{"formula": "FePtPdCo", "sg": "I-4m2", "xc": "SevenNet-l3i5 (machine-learned potential)", "atomic volume [Å³ per atom]": 13.8}
{"formula": "MnPtZn2", "sg": "I4/mmm", "case": "under an applied pressure of 3 GPa", "xc": "SevenNet-l3i5 (machine-learned potential)", "atomic volume [Å³ per atom]": 13.9}
{"formula": "BeCu2GeS4", "sg": "I-4", "xc": "DFT (LDA)", "atomic volume [Å³ per atom]": 16.4}
{"formula": "CaTaNO2", "sg": "I4/mcm", "xc": "DFT-r2SCAN", "atomic volume [Å³ per atom]": 12.2}
{"formula": "YbCl2", "sg": "P-3m1", "xc": "MACE-MPA-0+D3(BJ) (machine-learned potential)", "atomic volume [Å³ per atom]": 25.9, "experiment": "YbCl2 (Pbca): volume 25.61 Å³/atom (diffraction)"}
{"formula": "Ge10Sn3SiC2", "sg": "Cm", "case": "uniaxial strain ∥ [010]: +2.4%", "xc": "DFT-r2SCAN", "atomic volume [Å³ per atom]": 21.8}
{"formula": "RuAsSe", "sg": "P21", "case": "+3% isotropic strain within the (001) plane", "xc": "DFT-PBEsol", "atomic volume [Å³ per atom]": 18.1}
{"formula": "C2H6N10S2", "sg": "P-1", "case": "-1% biaxial strain in the (001) plane", "xc": "HSE06+D3", "atomic volume [Å³ per atom]": 10.5}
{"formula": "Mo4AlGeC2", "sg": "P-6m2", "case": "-2.4% isotropic strain within the (10-10) plane", "xc": "DFT-PBEsol", "atomic volume [Å³ per atom]": 12.7}
{"formula": "Ru4CoPtAl6", "sg": "P4/mmm", "case": "-1% isotropic strain within the (001) plane", "xc": "DFT-PBEsol", "atomic volume [Å³ per atom]": 12.9}
{"formula": "Co2PtNi8", "sg": "C2/m", "xc": "EAM (force field)", "atomic volume [Å³ per atom]": 11.1}
{"formula": "Au2InBi2", "sg": "P63/mmc", "xc": "MS-B86bl", "atomic volume [Å³ per atom]": 25.9}
{"formula": "TaAu3", "sg": "Pm-3m", "xc": "DFT-PBEsol", "atomic volume [Å³ per atom]": 17.3}
{"formula": "PdCu2Al3", "sg": "P4/mmm", "xc": "r2SCAN-L", "atomic volume [Å³ per atom]": 13.5}
{"formula": "Ga2Al2N3P", "sg": "R3m", "case": "-1% isotropic strain within the (0001) plane", "xc": "PET-MAD-S 1.6 (machine-learned potential)", "atomic volume [Å³ per atom]": 12.5}
{"formula": "Ga4P3Sb", "sg": "I-42m", "xc": "PET-OMat-S (machine-learned potential)", "atomic volume [Å³ per atom]": 22.9}
{"formula": "Cr2Ir", "sg": "Fd-3m", "xc": "TM", "atomic volume [Å³ per atom]": 12.0}
{"formula": "AgI3", "sg": "R-3m", "xc": "DFT-r2SCAN", "atomic volume [Å³ per atom]": 39.7}
{"formula": "ScTiHf2Pd12", "sg": "I4/mmm", "case": "uniaxial strain ∥ [100]: -0.5%", "xc": "SOGGA", "atomic volume [Å³ per atom]": 14.9}
{"formula": "Zn4SSe3", "sg": "Pmm2", "xc": "DFT-HSE06", "atomic volume [Å³ per atom]": 22.3}
{"formula": "CaCu2Al", "sg": "R-3m", "xc": "r2SCAN+D4", "atomic volume [Å³ per atom]": 19.0}
{"formula": "Rb2K2ZnP2", "sg": "R-3m", "case": "uniaxial strain ∥ [1-100]: +1.2%", "xc": "DFT-r2SCAN", "atomic volume [Å³ per atom]": 36.5}
{"formula": "Ag5Zn3", "sg": "P2/m", "xc": "DFT-r2SCAN", "atomic volume [Å³ per atom]": 16.0}
{"formula": "ZnS (zinc sulfide)", "sg": "P63/mmc", "xc": "DFT-PBEsol", "atomic volume [Å³ per atom]": 22.7, "experiment": "ZnS (P63mc): volume 19.81 Å³/atom (diffraction)"}
{"formula": "Co2AlPb2", "sg": "P-3m1", "xc": "r2SCAN+rVV10", "atomic volume [Å³ per atom]": 19.0}
{"formula": "Mg2Cd3S3Se2", "sg": "Imm2", "case": "uniaxial strain ∥ [001]: +0.5%", "xc": "MACE-MPA-0 (machine-learned potential)", "atomic volume [Å³ per atom]": 26.6}
{"formula": "POI3", "sg": "Pmn21", "xc": "r2SCAN+D3(BJ)", "atomic volume [Å³ per atom]": 37.6}
{"formula": "Hg3Zn4Te7", "sg": "R3m", "case": "R3m-ordered, unlike-pair fraction 14%", "xc": "Stillinger-Weber (force field)", "atomic volume [Å³ per atom]": 30.5}
{"formula": "NbWC2", "sg": "Pmm2", "xc": "DFT-r2SCAN", "atomic volume [Å³ per atom]": 11.0}
{"formula": "WTi4", "sg": "C2/m", "xc": "DFT-r2SCAN", "atomic volume [Å³ per atom]": 16.8}
{"formula": "ScCo2NbO6", "sg": "R3", "xc": "PBE+U", "atomic volume [Å³ per atom]": 11.4}
{"formula": "RhGa", "sg": "P213", "case": "+2% isotropic strain within the (001) plane", "xc": "DFT-PBEsol", "atomic volume [Å³ per atom]": 14.2, "experiment": "unstrained RhGa (Pm-3m): volume 13.55 Å³/atom (diffraction)"}